Simulation summary

Measurements on CrSi2 (P6222) find a = 4.42, c = 6.35 Å (C40). BLYP predicts that C40 CrSi₂ [#180] has a lattice parameter along the a axis of 4.483 Å and a lattice parameter c of 6.433 Å.
In the lab, TiBaO3 (P4mm) shows a = 3.995, c = 4.034 Å (tetragonal, 298 K). r2SCAN+D3 predicts that tetragonal TiBaO₃ has a lattice parameter along the a axis of 3.965 Å and a lattice parameter c of 4.072 Å.
Experimentally, Pb3O4 (P42/mbc) has a = 8.815, c = 6.563 Å (tetragonal). revPBE gives tetragonal Pb₃O₄ a lattice parameter along the a axis of 9.182 Å and a lattice parameter c of 6.829 Å.
In the lab, CoTiSb (F-43m) shows a = 5.882 Å (half-Heusler, MgAgAs type, ceramic, 300 K, X-ray powder diffraction with Ge standard). PBE+U predicts that half-Heusler CoTiSb has a lattice parameter along the a axis of 5.883 Å.
Experiment gives CuNd2O4 (I4/mmm) a = 3.942, c = 12.12 Å (tetragonal). r2SCAN+D3 gives T′-phase CuNd₂O₄ a lattice parameter along the a axis of 3.938 Å and a lattice parameter c of 12.214 Å.
When NiLuC2 (Amm2) is measured, a = 3.447, b = 4.473, c = 5.979 Å (orthorhombic CeNiC2-type, Amm2 setting, powder XRD, on the paper's own axes). optB86b-vdW gives orthorhombic NiLuC₂ [#38] a lattice parameter along the a axis of 3.435 Å, a b-axis lattice constant of 4.473 Å and a lattice parameter c of 5.938 Å.
Experimentally, ScSi (Cmcm) has a = 3.988, b = 9.882, c = 3.659 Å (powder, experimental cell quoted from ICSD 42946, on the paper's own axes). rev-vdW-DF2 predicts that CrB-type ScSi [#63] has a lattice parameter along the a axis of 3.973 Å, a b-axis lattice constant of 9.865 Å and a lattice parameter c of 3.657 Å.
Experiment gives ZnS (F-43m) a = 5.4 Å (sphalerite 3C, cubic cell). RPBE predicts that zinc-blende ZnS has a lattice parameter along the a axis of 5.511 Å.
As measured, Cs2Ba3P4O14 (P212121) has a = 9.017, b = 9.606, c = 18.689 Å (296 K, diffraction, on the paper's own axes). DFT (LDA) predicts that orthorhombic Cs₂Ba₃P₄O₁₄ [#19] has a lattice parameter along the a axis of 8.863 Å, a b-axis lattice constant of 9.373 Å and a lattice parameter c of 18.405 Å.
In experiments on Fe5Eu3O12 (Ia-3d), a = 12.498 Å (garnet). DFT-PBEsol predicts that europium iron garnet (Fe₅Eu₃O₁₂) has a lattice parameter along the a axis of 12.323 Å.
r2SCAN+U gives monoclinic Mo₂FeBi₃O₁₂ [#15] a lattice parameter along the a axis of 16.950 Å, a b-axis lattice constant of 11.656 Å, a lattice parameter c of 5.283 Å and an angle β between lattice vectors a and c of 107.41 °.
When MnHoO3 (P63cm) is measured, a = 6.136, c = 11.42 Å (hexagonal). r2SCAN0 gives hexagonal MnHoO₃ [#185] a lattice parameter along the a axis of 6.070 Å and a lattice parameter c of 11.338 Å.
r2SCAN0 predicts that monoclinic B₂S₃ [#14] has a lattice parameter along the a axis of 4.166 Å, a b-axis lattice constant of 10.790 Å, a lattice parameter c of 18.991 Å and an angle β between lattice vectors a and c of 96.20 °.
Experiment gives ZnCs2Ge3Te8 (P212121) a = 8.134, b = 13.114, c = 18.826 Å (293 K, diffraction, on the paper's own axes). MS2 predicts that orthorhombic ZnCs₂Ge₃Te₈ [#19] has a lattice parameter along the a axis of 8.199 Å, a b-axis lattice constant of 13.469 Å and a lattice parameter c of 18.837 Å.
Experiment gives V6O13 (C2/m) a = 11.922, b = 3.68, c = 10.138 Å (on the paper's own axes). PBE+D3 gives V6O13 [C2/m] a lattice parameter along the a axis of 11.873 Å, a b-axis lattice constant of 3.669 Å, a lattice parameter c of 10.156 Å and an angle β between lattice vectors a and c of 100.73 °.
Experimentally, YbSe (Fm-3m) has a = 5.93 Å. optB88-vdW predicts that rock-salt YbSe [Fm-3m] has a lattice parameter along the a axis of 5.835 Å.
Experiment gives ScB2 (P6/mmm) a = 3.146, c = 3.517 Å (AlB2 type). SCAN gives AlB2-type ScB2 [P6/mmm] a lattice parameter along the a axis of 3.135 Å and a lattice parameter c of 3.520 Å.
Experimentally, HfAu2 (I4/mmm) has a = 3.52 Å (MoSi2 type). OFR2 predicts that HfAu2 [I4/mmm] has a lattice parameter along the a axis of 3.532 Å and a lattice parameter c of 8.655 Å.
In experiments on Ir2EuSi2 (I4/mmm), a = 4.066, c = 10.022 Å (10 K, synchrotron powder diffraction). DFT-PBEsol gives tetragonal Ir₂EuSi₂ [#139] a lattice parameter along the a axis of 4.068 Å and a lattice parameter c of 10.073 Å.
As measured, PtSb2 (Pa-3) has a = 6.44 Å. DFT-PBE predicts that pyrite-type PtSb₂ has a lattice parameter along the a axis of 6.555 Å.
Experimentally, Sb2Se3 (Pnma) has a = 11.788, b = 3.979, c = 11.635 Å (300 K, powder XRD, on the paper's own axes). DFT-HSE06 predicts that orthorhombic Sb2Se3 [Pnma] has a lattice parameter along the a axis of 12.578 Å, a b-axis lattice constant of 3.979 Å and a lattice parameter c of 11.681 Å.
PBE+D3 predicts that monoclinic CuCdSe₂O₆ [#14] has a lattice parameter along the a axis of 7.577 Å, a b-axis lattice constant of 10.517 Å, a lattice parameter c of 7.237 Å and an angle β between lattice vectors a and c of 93.96 °.
In experiments on YIr2 (Fd-3m), a = 7.524 Å (C15 Cu2Mg type). BLYP predicts that C15 YIr2 [Fd-3m] has a lattice parameter along the a axis of 7.692 Å.
In the lab, CsSmCdSe3 (Cmcm) shows a = 4.3, b = 15.779, c = 11.201 Å (153 K, diffraction, on the paper's own axes). rev-vdW-DF2 gives CsSmCdSe3 [Cmcm] a lattice parameter along the a axis of 4.312 Å, a b-axis lattice constant of 15.819 Å and a lattice parameter c of 11.212 Å.